Simulation summary

SCC-DFTB (tight binding) predicts that open-framework Si (Si24) in #63 has a bulk modulus of 85 GPa. As measured, Si (Cmcm) has a bulk modulus of 91 GPa (powder, synchrotron X-ray diffraction in a diamond anvil cell).
PET-OMat-S (machine-learned potential) gives rhombohedral InAg2Ba in #166 a bulk modulus of 38 GPa.